cubic BaTiO3 (space group Pm-3m) by PBEsol+U -> mean electron effective mass 0.61 m_e; vs lab value: BaTiO3 (P4mm): electron mass = 6.5 m_e
strontium titanium trioxide (space group P63/mmc), under biaxial strain of +1.2% in the (0001) plane by r2SCAN+D3(BJ) -> mean electron effective mass 0.69 m_e; vs lab value: SrTiO3 (Pm-3m): electron mass = 1.8 mₑ (roughly, a density-of-states mass, at light doping, below 9 K, from the electronic specific heat, on Nb-doped single crystals)
orthorhombic CrVO4 (space group Cmcm) by SCAN -> mean electron effective mass 1.10 m_e
monoclinic zirconium(IV) oxide (space group P21/c), under biaxial strain of -1.5% in the (001) plane by vdW-DF-cx -> mean electron effective mass 1.40 m_e
In4TeSe2S (space group P3m1) by PBE+D3(BJ) (remark: doubtful: the gap is so narrow that the bands may be inverted) -> mean electron effective mass 0.07 m_e
scandium orthoaluminate (space group R3c) by GGA-PBEsol (remark: doubtful) -> mean electron effective mass 2.74 m_e
triclinic CaGe2O5, +1.5% uniaxial strain parallel to [010] by GGA-PBE -> mean electron effective mass 0.34 m_e
Br2H2K2Zn (space group P4/mmm) by r2SCAN+D3(BJ) -> mean electron effective mass 0.53 m_e
HfPtS4 (space group P2/m) by rVV10 -> mean electron effective mass 0.43 m_e
Cd4PTe2Br (space group Pmm2), +0.8% uniaxial strain along [100] by GGA-PBE (remark: doubtful: the gap is so narrow that the bands may be inverted) -> mean electron effective mass 0.07 m_e
monoclinic HfO2 (space group P21/c), at 7.5 GPa by GGA-PBE -> mean electron effective mass 1.28 m_e
ordered Hf0.5Ti0.5O2 (space group Pc), under biaxial strain of -0.5% in the (001) plane by GGA-PBE -> mean electron effective mass 1.94 m_e
CdMg2ZnS3Se (space group Cm), -1.2% biaxial strain in the (001) plane by r²SCAN -> mean electron effective mass 0.22 m_e
ordered GaP0.125As0.875 (space group Pm) by MS2 -> mean electron effective mass 0.05 m_e
Al2O6SrZr (space group P4/mmm), under 2 GPa pressure by GGA-PBE -> mean electron effective mass 0.62 m_e
W4Se7Te (space group Cm) by TASK (remark: doubtful) -> mean electron effective mass 0.48 m_e